When orthorhombic ZnNi5Fe4 (space group Pmmm) is calculated with r2SCAN (remark: the magnetic order is undecided), the largest atomic moment is 3.02 μB, the magnetisation is 1.50 T, the size of the spin polarisation at Fermi level is 47 % and the lead of parallel spins over the best other order is 3 meV per magnetic atom.

When Mn3Si2Se6 (space group P-31c) is calculated with r2SCAN+rVV10, the largest atomic moment is 4.42 μB, the magnetisation is 0.24 T and the lead of parallel spins over the best other order is -59 meV per magnetic atom.

When orthorhombic Mo2MgO5 (space group Cmcm) is calculated with r2SCAN, the largest atomic moment is 0.91 μB, the magnetisation is 0.00 T and the lead of parallel spins over the best other order is -33 meV per magnetic atom.

We ran r2SCAN+rVV10 on monoclinic CrBrCl2 (space group C2/m) (remark: the magnetic order is undecided) and found that its largest atomic moment is 2.72 μB, its magnetisation is 0.37 T and its lead of parallel spins over the best other order is 0.0 meV per magnetic atom.

When monoclinic VNiO4 (space group C2/m) is calculated with r2SCAN+U (remark: the magnetic order is undecided), the largest atomic moment is 1.06 μB, the magnetisation is 0.17 T, the size of the spin polarisation at Fermi level is 100 % and the lead of parallel spins over the best other order is 1.9 meV per magnetic atom.

When monoclinic Al9Fe3Y (space group C2/m) is calculated with r2SCAN, the largest atomic moment is 2.05 μB, the magnetisation is 0.28 T, the size of the spin polarisation at Fermi level is 21 % and the lead of parallel spins over the best other order is 27 meV per magnetic atom.

As measured, Fe4LaAs12 (Im-3) has a saturation moment per atom of 0.00353 μB (filled skutterudite). When filled skutterudite Fe4LaAs12 (space group Im-3) is calculated with r2SCAN, the largest atomic moment is 0.37 μB, the magnetisation is 0.04 T, the size of the spin polarisation at Fermi level is 97 % and the lead of parallel spins over the best other order is 4 meV per magnetic atom.

When tetragonal Ni2Sr3H9 (space group I4/mmm) is calculated with r2SCAN, the largest atomic moment is 0.70 μB, the magnetisation is 0.00 T, the size of the spin polarisation at Fermi level is 0.00 % and the lead of parallel spins over the best other order is -46 meV per magnetic atom.

As measured, YMnO3 (P63cm) has an ordered moment of 2.9 μB (hexagonal, for Mn, 30 K, neutron powder diffraction). As measured, YMnO3 (hexagonal, P63cm) has a saturation moment per atom of 0.04 μB (in a saturating field, average per Mn over oxygen-deficient strained film on Al2O3 with coexisting ferromagnetic and antiferromagnetic regions, SQUID magnetometry). When YMnO3 (space group P63cm) is calculated with PBEsol (remark: the magnetic order is undecided), the largest atomic moment is 3.00 μB, the magnetisation is 0.00 T and the lead of parallel spins over the best other order is -81 meV per magnetic atom.

We ran r2SCAN on cubic Co21Mn2B6 (space group Fm-3m) and found that its largest atomic moment is 3.46 μB, its magnetisation is 1.496 T, its size of the spin polarisation at Fermi level is 49 % and its lead of parallel spins over the best other order is 22 meV per magnetic atom.

We ran r2SCAN on orthorhombic Ir5Fe3 (space group Cmmm) and found that its largest atomic moment is 3.24 μB, its magnetisation is 0.00 T, its size of the spin polarisation at Fermi level is 0.00 % and its lead of parallel spins over the best other order is -130 meV per magnetic atom.

Measurements on CuCr2O4 (I41/amd) find an ordered moment of 2.61 μB (for Cr, the total of its ferrimagnetic and antiferromagnetic components, at 2 K, by neutron diffraction, on a powder) and a saturation moment per atom of 0.071 μB (tetragonal spinel (c/a < 1), approximate). When CuCr2O4 (space group I41/amd) is calculated with r2SCAN+U+rVV10 (remark: the magnetic order is undecided), the largest atomic moment is 2.41 μB, the magnetisation is 0.82 T and the lead of parallel spins over the best other order is -91 meV per magnetic atom.

As measured, Co0.75Mn0.25 (alloy, Fm-3m) has an ordered moment of 0.6 μB (for Co, average moment) and a saturation moment per atom of 0.5 μB (magnetisation). We ran r2SCAN on cubic Co3Mn (space group Fm-3m) and found that its largest atomic moment is 3.36 μB, its magnetisation is 2.30 T, its size of the spin polarisation at Fermi level is 55 % and its lead of parallel spins over the best other order is 218 meV per magnetic atom.

When Cu3Au-type InNi3 is calculated with r2SCAN, the largest atomic moment is 0.36 μB, the magnetisation is 0.21 T, the size of the spin polarisation at Fermi level is 65 % and the lead of parallel spins over the best other order is 24.8 meV per magnetic atom.

When orthorhombic FeMo5Ta6 (space group Immm) is calculated with r2SCAN (remark: the magnetic order is undecided), the largest atomic moment is 1.64 μB, the magnetisation is 0.00 T, the size of the spin polarisation at Fermi level is 0.00 % and the lead of parallel spins over the best other order is -4 meV per magnetic atom.

When rutile RuO2 is calculated with r2SCAN, the largest atomic moment is 0.75 μB, the magnetisation is 0.00 T, the size of the spin polarisation at Fermi level is 0.00 % and the lead of parallel spins over the best other order is -30.5 meV per magnetic atom.

We ran r2SCAN+U on triclinic NiMgAs2O6 (space group P1) and found that its largest atomic moment is 1.68 μB and its lead of parallel spins over the best other order is -7 meV per magnetic atom.

When cubic Mo3ZrN4 (space group Pm-3m) is calculated with r2SCAN, the largest atomic moment is 1.05 μB, the magnetisation is 0.08 T, the size of the spin polarisation at Fermi level is 9 % and the lead of parallel spins over the best other order is -70 meV per magnetic atom.

When tetragonal Co3Fe2 (space group I4/mmm) is calculated with OFR2, the largest atomic moment is 2.81 μB, the magnetisation is 2.26 T, the size of the spin polarisation at Fermi level is 39 % and the lead of parallel spins over the best other order is 92 meV per magnetic atom.

We ran r2SCAN on orthorhombic Mn5Ge (space group Cmmm) (remark: the magnetic order is undecided) and found that its largest atomic moment is 3.72 μB, its magnetisation is 0.33 T and its size of the spin polarisation at Fermi level is 2 %.

As measured, VPO4 (Cmcm) has an ordered moment of 0.8 μB (for V, 2 K, neutron powder diffraction). When orthorhombic VPO4 (space group Cmcm) is calculated with r2SCAN+U+rVV10, the largest atomic moment is 1.52 μB, the magnetisation is 0.00 T and the lead of parallel spins over the best other order is -25 meV per magnetic atom.

In experiments on Ga2MnSe4 (I-4), the ordered moment is 4.8 μB (for Mn, neutron powder diffraction at 4.2 and 3 K). We ran r2SCAN on defect chalcopyrite Ga2MnSe4 and found that its largest atomic moment is 4.30 μB, its magnetisation is 0.00 T and its lead of parallel spins over the best other order is -8 meV per magnetic atom.

We ran r2SCAN+U on Pr2NiCoO6 (space group P21/c) (remark: 4f moments left out) and found that its largest atomic moment is 1.54 μB, its magnetisation is 0.308 T and its lead of parallel spins over the best other order is 47 meV per magnetic atom.

When monoclinic Ir2O5 (space group C2/c) is calculated with r2SCAN, the largest atomic moment is 0.27 μB, the magnetisation is 0.00 T, the size of the spin polarisation at Fermi level is 0.00 % and the lead of parallel spins over the best other order is -14 meV per magnetic atom.

When rhombohedral Fe6ZrGe4 (space group R-3m) is calculated with r2SCAN, the largest atomic moment is 2.72 μB, the magnetisation is 0.00 T, the size of the spin polarisation at Fermi level is 0.00 % and the lead of parallel spins over the best other order is -14 meV per magnetic atom.

When NbV3O8 (space group Cmmm) is calculated with HSE06 (remark: the magnetic order is undecided), the largest atomic moment is 1.50 μB, the magnetisation is 0.38 T and the lead of parallel spins over the best other order is 1 meV per magnetic atom.

We ran r2SCAN on YSc2O4 (space group Pm) and found that its largest atomic moment is 0.21 μB, its magnetisation is 0.02 T and its size of the spin polarisation at Fermi level is 13 %.

We ran r2SCAN on orthorhombic Ni2FeB (space group Pnma) and found that its largest atomic moment is 2.76 μB, its magnetisation is 1.01 T, its size of the spin polarisation at Fermi level is 39 % and its lead of parallel spins over the best other order is 34 meV per magnetic atom.

When tetragonal Ga5Co4Mn (space group P4/mmm) is calculated with r2SCAN, the largest atomic moment is 3.18 μB, the magnetisation is 0.00 T, the size of the spin polarisation at Fermi level is 0.00 % and the lead of parallel spins over the best other order is -8 meV per magnetic atom.

We ran r2SCAN on monoclinic Zr2Ag3F14 (space group C2/m) and found that its largest atomic moment is 0.61 μB, its magnetisation is 0.00 T and its lead of parallel spins over the best other order is -42 meV per magnetic atom.

We ran r2SCAN+U+rVV10 on triclinic Mn2CuSr4O9 (space group P1) (remark: the magnetic order is undecided) and found that its largest atomic moment is 2.52 μB, its magnetisation is 0.06 T and its lead of parallel spins over the best other order is -9 meV per magnetic atom.

We ran r2SCAN on cubic Tl7Pu (space group Fm-3m) (remark: the magnetic order is undecided) and found that its largest atomic moment is 5.48 μB, its magnetisation is 0.29 T, its size of the spin polarisation at Fermi level is 38 % and its lead of parallel spins over the best other order is 1 meV per magnetic atom.